{"compound": "PdIn", "space_group": "Pm-3m", "system": "-1% biaxial strain in the (111) plane", "method": "DFT (LDA)", "remark": "without LO-TO splitting", "top zone-centre optical mode [cm-1]": 159}
{"compound": "GeInTe2", "space_group": "R-3m", "system": "(0001) biaxial strain, ε = +1.5%", "method": "rev-vdW-DF2", "remark": "without LO-TO splitting", "top zone-centre optical mode [cm-1]": 138}
{"compound": "L12 Fe3Ga", "space_group": "Pm-3m", "method": "PET-OMat-S (machine-learned potential)", "remark": "without LO-TO splitting", "top zone-centre optical mode [cm-1]": 276}
{"compound": "CuHfInNi", "space_group": "F-43m", "method": "HISS+SOC", "remark": "without LO-TO splitting", "top zone-centre optical mode [cm-1]": 184}
{"compound": "AlGa2PSb2", "space_group": "I-4m2", "method": "PET-MAD-S 1.6 (machine-learned potential)", "remark": "without LO-TO splitting", "top zone-centre optical mode [cm-1]": 348}
{"compound": "CSe2Ta2", "space_group": "R-3m", "method": "rVV10", "remark": "without LO-TO splitting", "top zone-centre optical mode [cm-1]": 556}
{"compound": "Pd3Se5W", "space_group": "R3", "method": "DFT-PBEsol", "remark": "without LO-TO splitting", "top zone-centre optical mode [cm-1]": 249}
{"compound": "Ag3Pt", "space_group": "Pm-3m", "system": "(111) biaxial strain, ε = +2%", "method": "EAM (force field)", "remark": "without LO-TO splitting", "top zone-centre optical mode [cm-1]": 189}
{"compound": "divanadium carbide (V2C)", "space_group": "P-31m", "method": "PET-OMAD-S (machine-learned potential)", "remark": "without LO-TO splitting", "top zone-centre optical mode [cm-1]": 710}
{"compound": "4H-silver", "method": "HISS", "remark": "without LO-TO splitting", "top zone-centre optical mode [cm-1]": 152}
{"compound": "KZn2BSe3Cl2", "space_group": "R32", "method": "DFT (r2SCAN)", "remark": "without LO-TO splitting", "top zone-centre optical mode [cm-1]": 748}
{"compound": "Ag2CdS4Si", "space_group": "Pmn2_1", "system": "(010) biaxial strain, ε = +0.8%", "method": "DFT-PBEsol", "remark": "without LO-TO splitting", "top zone-centre optical mode [cm-1]": 510}
{"compound": "Heusler Fe2GaV", "method": "PET-OMAD-S (machine-learned potential)", "remark": "without LO-TO splitting", "top zone-centre optical mode [cm-1]": 296}
{"compound": "Ga2Ni2Sn", "space_group": "P-3m1", "system": "(0001) biaxial strain, ε = -1.5%", "method": "DFT-PBEsol", "remark": "without LO-TO splitting", "top zone-centre optical mode [cm-1]": 260}
{"compound": "K2SnSrTe4", "space_group": "I-42m", "system": "under uniaxial strain of -1.5% in the [100] direction", "method": "DFT-PBEsol", "remark": "without LO-TO splitting", "top zone-centre optical mode [cm-1]": 175}
{"compound": "AuV5", "space_group": "Cmmm", "method": "hybrid DFT (HSE06)", "remark": "without LO-TO splitting", "top zone-centre optical mode [cm-1]": 319}
{"compound": "β-tungsten disilicide", "system": "under uniaxial strain of +0.8% in the [11-20] direction", "method": "N12", "remark": "without LO-TO splitting", "top zone-centre optical mode [cm-1]": 418, "measured": "WSi2 (I4/mmm): highest zone-centre phonon 450 cm⁻¹ (film, Raman scattering)"}
{"compound": "IrV4", "space_group": "C2/m", "method": "MACE-MPA-0 (machine-learned potential)", "remark": "without LO-TO splitting", "top zone-centre optical mode [cm-1]": 266}
{"compound": "AuBe5-type Ni5Zr", "space_group": "F-43m", "method": "EAM (force field)", "remark": "without LO-TO splitting", "top zone-centre optical mode [cm-1]": 445}
{"compound": "As2BiLa3", "space_group": "P-3m1", "method": "hybrid DFT (HSE06)", "remark": "without LO-TO splitting", "top zone-centre optical mode [cm-1]": 175}
{"compound": "CS2", "space_group": "C2/c", "method": "r2SCAN+D3(BJ)", "remark": "without LO-TO splitting", "top zone-centre optical mode [cm-1]": 1538, "measured": "CS2 (Cmce): highest zone-centre phonon 1530 cm⁻¹ (ATR infrared)"}
{"compound": "TiNb2C2", "space_group": "Immm", "method": "hybrid DFT (HSE06)", "remark": "without LO-TO splitting", "top zone-centre optical mode [cm-1]": 660}
{"compound": "BaF5Lu", "space_group": "P4/mmm", "method": "DFT (r2SCAN)", "remark": "without LO-TO splitting", "top zone-centre optical mode [cm-1]": 451}
{"compound": "NbS2Se2W", "space_group": "P-6m2", "method": "HSE06+D3(BJ)", "remark": "without LO-TO splitting", "top zone-centre optical mode [cm-1]": 440}